Simulation summary

formula; symmetry; case; theory; remark; result; experimental value
In₃Al₂NAs₄; Cm, monoclinic; -; DFT (r2SCAN); -; "theoretical density 5.142 g/cm3; mean nearest-neighbour distance 2.311 Å; length of lattice vector a 20.84 Å; length of lattice vector b 4.039 Å; c-axis length 5.650 Å; ∠(a, c) of the conventional cell 104.8 degrees"; -
InZnHf; P6₃/mmc, hexagonal; -; DFT (r2SCAN); -; "theoretical density 10.47 g/cm3; mean nearest-neighbour distance 2.773 Å; length of lattice vector a 4.548 Å; c-axis length 6.353 Å; ⟨dNN⟩ (Zn site, 11-fold coordination) 2.967 Å"; -
GdBa₂SbO₆; Fm3̄m, cubic; -; DFT-PBEsol; -; "theoretical density 7.137 g/cm3; mean nearest-neighbour distance 2.218 Å; length of lattice vector a 8.456 Å; ⟨dNN⟩ (Gd site, 6-fold coordination) 2.234 Å"; density 7.054 g/cm³, a = 8.488 Å
ScTlS₂; P6₃/mmc, hexagonal; -; DFT (r2SCAN); -; "theoretical density 5.596 g/cm3; mean nearest-neighbour distance 2.753 Å; length of lattice vector a 3.789 Å; c-axis length 14.96 Å; ⟨dNN⟩ (Tl site, 6-fold coordination) 3.192 Å"; a = 3.761, c = 14.942 Å (powder)
Mo₃V₅; Pmm2, orthorhombic; -; DFT (r2SCAN); -; "theoretical density 8.011 g/cm3; mean nearest-neighbour distance 2.616 Å; length of lattice vector a 3.043 Å; length of lattice vector b 6.083 Å; c-axis length 6.076 Å; average first-shell bond length around the V site 2.800 Å"; -
LiCs₂Sb; F4̄3m, cubic; -; hybrid DFT (HSE06); -; "theoretical density 4.210 g/cm3; mean nearest-neighbour distance 3.697 Å; length of lattice vector a 8.538 Å; ⟨dNN⟩ (Cs site, 8-fold coordination) 3.697 Å"; -
CaRbAt₃; P6₃/mmc, hexagonal; -; DFT (r2SCAN); -; "theoretical density 5.037 g/cm3; mean nearest-neighbour distance 3.434 Å; length of lattice vector a 8.645 Å; c-axis length 7.696 Å; ⟨dNN⟩ (Rb site, 12-fold coordination) 4.435 Å"; -
L12 Co₃Ti; -; +1.2% (110) biaxial strain; DFT (r2SCAN); doubtful; "theoretical density 7.966 g/cm3; mean nearest-neighbour distance 2.514 Å; shortest Co nearest-neighbour distance 2.514 Å; maximum first-shell bond length around cobalt 2.566 Å; out-of-plane strain normal to (110) -0.841 %"; -
AlLaO₃; Imma, orthorhombic; -; DFT (r2SCAN); -; "theoretical density 6.513 g/cm3; mean nearest-neighbour distance 2.022 Å; length of lattice vector a 5.360 Å; length of lattice vector b 7.572 Å; c-axis length 5.374 Å; ⟨dNN⟩ (La site, 5-fold coordination) 2.564 Å"; AlLaO3 (rhombohedral perovskite, R-3c): density 6.51 g/cm³
Al₂CaGe₂; P3̄m1, trigonal; -; DFT (r2SCAN); -; "theoretical density 3.692 g/cm3; mean nearest-neighbour distance 2.637 Å; length of lattice vector a 4.170 Å; c-axis length 7.148 Å; ⟨dNN⟩ (Ca site, 6-fold coordination) 3.048 Å"; a = 4.176, c = 7.177 Å (293 K, diffraction)
WS3; P4/ncc; -; DFT-PBEsol; -; "theoretical density 4.820 g/cm3; mean nearest-neighbour distance 2.196 Å; length of lattice vector a 5.790 Å; c-axis length 11.51 Å; average first-shell bond length around the S site 2.263 Å"; -
Sc₃Na₂RbS₆; Cm, monoclinic; -; hybrid DFT (HSE06); -; "theoretical density 2.872 g/cm3; mean nearest-neighbour distance 2.675 Å; length of lattice vector a 6.554 Å; length of lattice vector b 11.35 Å; c-axis length 7.457 Å; ∠(a, c) of the conventional cell 107.0 degrees"; -
Lu₂SiO₅; C2/c, monoclinic; -; hybrid DFT (HSE06); -; "theoretical density 8.532 g/cm3; mean nearest-neighbour distance 1.878 Å; length of lattice vector a 11.08 Å; length of lattice vector b 4.980 Å; c-axis length 6.910 Å; ∠(a, c) of the conventional cell 110.7 degrees"; -
Ir₆Hf₂C; Fm3̄m, cubic; -; DFT (r2SCAN); -; "theoretical density 19.49 g/cm3; mean nearest-neighbour distance 2.226 Å; length of lattice vector a 8.035 Å; average first-shell bond length around the Ir site 2.051 Å"; -
AuRb₂F; Cmcm, orthorhombic; -; hybrid DFT (HSE06); -; "theoretical density 5.094 g/cm3; mean nearest-neighbour distance 2.748 Å; length of lattice vector a 4.567 Å; length of lattice vector b 23.96 Å; c-axis length 4.610 Å; ⟨dNN⟩ (F site, 6-fold coordination) 3.066 Å"; -
ordered Sn₀.₅Si₀.₂₅Ge₀.₂₅Se₂; P1̄, triclinic; -; r2SCAN+D3(BJ); -; "theoretical density 5.522 g/cm3; mean nearest-neighbour distance 2.544 Å; length of lattice vector a 7.177 Å; length of lattice vector b 7.226 Å; c-axis length 7.371 Å; mean Ge–neighbor distance (6 nearest neighbors) 2.586 Å"; -